{"compound": "zinc-blende GaN", "system": "at 12 GPa", "method": "DFT (r2SCAN)", "ν_VRH": 0.298, "longitudinal sound velocity vl (polycrystalline) [km s⁻¹]": 7.780, "polycrystalline shear wave velocity [km s⁻¹]": 4.170, "Debye temperature derived from elastic moduli [K]": 626.6, "experiment": "GaN (P63mc): Poisson's ratio = 0.23 (biaxial strain, survey of literature data, x-ray lattice strain); GaN (P63mc) at ambient pressure: transverse speed of sound = 4.444 km/s (single crystal, average of measured single-crystal elastic constants); GaN (wurtzite, P63mc) at ambient pressure: longitudinal speed of sound = 8 km/s, Debye temperature = 600 K"}
{"compound": "Ca3SiO5", "space_group": "P-43m, no. 215", "method": "MACE-MPA-0 (machine-learned potential)", "ν_VRH": 0.324, "longitudinal sound velocity vl (polycrystalline) [km s⁻¹]": 7.151, "polycrystalline shear wave velocity [km s⁻¹]": 3.652, "Debye temperature derived from elastic moduli [K]": 505.5}
{"compound": "Eu3LaPo4", "space_group": "Pm-3m, no. 221", "method": "DFT (PBEsol)", "ν_VRH": 0.263, "longitudinal sound velocity vl (polycrystalline) [km s⁻¹]": 2.899, "polycrystalline shear wave velocity [km s⁻¹]": 1.643, "Debye temperature derived from elastic moduli [K]": 166.2}
{"compound": "B2 CuSc", "space_group": "Pm-3m, no. 221", "method": "PET-OMAD-S (machine-learned potential)", "ν_VRH": 0.304, "longitudinal sound velocity vl (polycrystalline) [km s⁻¹]": 5.152, "polycrystalline shear wave velocity [km s⁻¹]": 2.734, "Debye temperature derived from elastic moduli [K]": 357.1}
{"compound": "Ir7Ru", "space_group": "Fm-3m, no. 225", "method": "DFT (PBEsol)", "ν_VRH": 0.234, "longitudinal sound velocity vl (polycrystalline) [km s⁻¹]": 5.765, "polycrystalline shear wave velocity [km s⁻¹]": 3.396, "Debye temperature derived from elastic moduli [K]": 465.5}
{"compound": "ZrYF6", "space_group": "Fm-3m, no. 225", "method": "DFT (PBEsol)", "ν_VRH": 0.379}
{"compound": "CsK2Sb", "space_group": "Fm-3m", "method": "DFT (r2SCAN)", "ν_VRH": 0.229, "longitudinal sound velocity vl (polycrystalline) [km s⁻¹]": 2.840, "polycrystalline shear wave velocity [km s⁻¹]": 1.684, "Debye temperature derived from elastic moduli [K]": 161.8}
{"compound": "VHfO4", "space_group": "I4_1md, no. 109", "method": "DFT (PBEsol)", "ν_VRH": 0.306, "longitudinal sound velocity vl (polycrystalline) [km s⁻¹]": 6.970, "polycrystalline shear wave velocity [km s⁻¹]": 3.684, "Debye temperature derived from elastic moduli [K]": 550.7}
{"compound": "cubic perovskite CsMgCl3", "space_group": "Pm-3m", "method": "B3PW91", "ν_VRH": 0.246, "longitudinal sound velocity vl (polycrystalline) [km s⁻¹]": 4.226, "polycrystalline shear wave velocity [km s⁻¹]": 2.451, "Debye temperature derived from elastic moduli [K]": 271.3}
{"compound": "PdV3N", "space_group": "Pm-3m, no. 221", "method": "DFT (PBEsol)", "ν_VRH": 0.301, "longitudinal sound velocity vl (polycrystalline) [km s⁻¹]": 7.271, "polycrystalline shear wave velocity [km s⁻¹]": 3.877, "Debye temperature derived from elastic moduli [K]": 566.6}
{"compound": "PtNi3N", "space_group": "Pm-3m, no. 221", "method": "optB88-vdW", "ν_VRH": 0.377, "longitudinal sound velocity vl (polycrystalline) [km s⁻¹]": 5.158, "polycrystalline shear wave velocity [km s⁻¹]": 2.295, "Debye temperature derived from elastic moduli [K]": 346.8}
{"compound": "Al3Ca4LiN6", "space_group": "Im-3m, no. 229", "method": "DFT (PBEsol)", "ν_VRH": 0.271, "longitudinal sound velocity vl (polycrystalline) [km s⁻¹]": 6.800, "polycrystalline shear wave velocity [km s⁻¹]": 3.811, "Debye temperature derived from elastic moduli [K]": 506.0}
{"compound": "IrW3", "space_group": "Pm-3n, no. 223", "method": "DFT (PBEsol)", "ν_VRH": 0.314, "longitudinal sound velocity vl (polycrystalline) [km s⁻¹]": 5.123, "polycrystalline shear wave velocity [km s⁻¹]": 2.667, "Debye temperature derived from elastic moduli [K]": 357.5}
{"compound": "RuScK2O6", "space_group": "Fm-3m, no. 225", "method": "DFT (PBEsol)", "ν_VRH": 0.252, "longitudinal sound velocity vl (polycrystalline) [km s⁻¹]": 7.748, "polycrystalline shear wave velocity [km s⁻¹]": 4.459, "Debye temperature derived from elastic moduli [K]": 635.5}
{"compound": "CoTi2P", "space_group": "Amm2, no. 38", "method": "DFT (PBEsol)", "ν_VRH": 0.324, "longitudinal sound velocity vl (polycrystalline) [km s⁻¹]": 6.932, "polycrystalline shear wave velocity [km s⁻¹]": 3.535, "Debye temperature derived from elastic moduli [K]": 496.4}
{"compound": "PbTi3B", "space_group": "Pm-3m, no. 221", "method": "hybrid DFT (HSE06)", "ν_VRH": 0.243, "longitudinal sound velocity vl (polycrystalline) [km s⁻¹]": 5.836, "polycrystalline shear wave velocity [km s⁻¹]": 3.399, "Debye temperature derived from elastic moduli [K]": 445.1}
{"compound": "PdCaF6", "space_group": "Fm-3m, no. 225", "method": "DFT (PBEsol)", "ν_VRH": 0.334}
{"compound": "ZnCuSr2", "space_group": "Amm2, no. 38", "method": "DFT (PBEsol)", "ν_VRH": 0.291, "longitudinal sound velocity vl (polycrystalline) [km s⁻¹]": 3.214, "polycrystalline shear wave velocity [km s⁻¹]": 1.744, "Debye temperature derived from elastic moduli [K]": 189.6}
{"compound": "TaN", "space_group": "Pm-3m, no. 221", "method": "DFT (PBEsol)", "ν_VRH": 0.382, "longitudinal sound velocity vl (polycrystalline) [km s⁻¹]": 5.548, "polycrystalline shear wave velocity [km s⁻¹]": 2.424, "Debye temperature derived from elastic moduli [K]": 351.3}
{"compound": "HgNb3", "space_group": "Pm-3n, no. 223", "method": "DFT (PBEsol)", "ν_VRH": 0.391, "longitudinal sound velocity vl (polycrystalline) [km s⁻¹]": 4.603, "polycrystalline shear wave velocity [km s⁻¹]": 1.947, "Debye temperature derived from elastic moduli [K]": 250.6}
{"compound": "ZnV3", "space_group": "Pm-3n, no. 223", "method": "vdW-DF3-opt2", "ν_VRH": 0.398, "longitudinal sound velocity vl (polycrystalline) [km s⁻¹]": 5.763, "polycrystalline shear wave velocity [km s⁻¹]": 2.376, "Debye temperature derived from elastic moduli [K]": 339.3}
{"compound": "GaLa3O", "space_group": "Pm-3m, no. 221", "method": "DFT (r2SCAN)", "ν_VRH": 0.271, "longitudinal sound velocity vl (polycrystalline) [km s⁻¹]": 4.335, "polycrystalline shear wave velocity [km s⁻¹]": 2.428, "Debye temperature derived from elastic moduli [K]": 274.9}
{"compound": "Na3As", "space_group": "Pm-3m, no. 221", "method": "WC", "ν_VRH": 0.301}
{"compound": "TaAlPb2O6", "space_group": "Fm-3m, no. 225", "method": "SevenNet-l3i5 (machine-learned potential)", "ν_VRH": 0.297, "longitudinal sound velocity vl (polycrystalline) [km s⁻¹]": 5.481, "polycrystalline shear wave velocity [km s⁻¹]": 2.947, "Debye temperature derived from elastic moduli [K]": 422.9}